Simulation summary

Formula; Symmetry; Case; Functional; Remark; Result; experiment
Hg2ZnTe3; C2; -2% biaxial strain in the (100) plane; GGA-PBEsol; -; theoretical band gap 0.3 eV; -
Cs2TeSe2; Cmc21; -0.8% uniaxial strain along [010]; GGA-PBE; -; volume per atom 41 Å3/atom; -
MgCdHg2S4; Pmm2; -; r2SCAN meta-GGA; -; hole conductivity effective mass (directional harmonic mean) 0.320 m₀; -
rutile (titanium(IV) oxide); -; -; GGA-PBEsol; doubtful: it includes the strain energy of another functional's geometry; formation energy per atom -3.1 eV per atom; formation enthalpy = -218 kcal/mol (rutile, 298 K)
Sr3Ti2SnO9; P4/mmm; +1.2% uniaxial strain along [100]; rigid-ion Morse (force field); -; volume per atom 13 Å3/atom; -
TaVO5; P21/m; +1.2% biaxial strain in the (001) plane; PET-MAD-S 1.6 (machine-learned potential); -; "strain energy per atom 2.166 meV atom⁻¹; mean in-plane stress (negative in compression) 2.170 GPa"; -
cubic CsPbBr3; Pm-3m; -1.2% uniaxial strain along [110]; CHGNet 0.3.0 (machine-learned potential); -; volume per atom 44 Å3/atom; unstrained CsPbBr3 (Pm-3m): volume = 40.45 Å³/atom (diffraction)
PdCo3Si4; Pm; -; GGA-PBE; -; "calculated density 6.550 g/cm3; average nearest-neighbour interatomic distance 2.295 Å; a-axis length 5.293 Å; unit-cell edge length b 3.147 Å; lattice constant c 6.021 Å; conventional unit cell angle β 90.61 °"; -
rubidium tin tribromide (RbSnBr3); Pm-3m; +1% biaxial strain in the (111) plane, other dimensions held; GW (G0W0@PBE); -; theoretical minimum direct energy gap 1.333 eV; -
niobia (Nb2O5); Pmmn; -; rev-vdW-DF2; -; theoretical minimum direct energy gap 2.945 eV; Nb2O5 (orthorhombic, Pbam): band gap = 3.5 eV
AlNbO4; Pbcn; +1.2% biaxial strain in the (001) plane; r2SCAN meta-GGA; -; "hole conductivity effective mass (directional harmonic mean) 1.490 m₀; strain energy per atom 3.779 meV atom⁻¹; mean in-plane stress (negative in compression) 4.951 GPa"; -
RuNiSi4; R-3m; at 12 GPa; GGA-PBEsol; -; volume per atom 13 Å3/atom; -
SnMgO2; P4mm; at 4 GPa; rev-vdW-DF2; -; volume per atom 15 Å3/atom; -
Ge5SiN8; R-3m; +2.25% biaxial strain in the (11-20) plane, other dimensions held; HSE06@PBE; -; theoretical band gap 2.7 eV; -
TiWCo6; P4/mmm; +2.25% biaxial strain in the (001) plane; BLYP; -; DOS near EF (about ±0.2 eV) 0.972 states/eV per atom; -
RbBiTe2; P63/mmc; -; GGA-PBEsol; without LO-TO splitting; highest phonon wavenumber at q = 0 (without LO–TO splitting) 137 cm⁻¹; -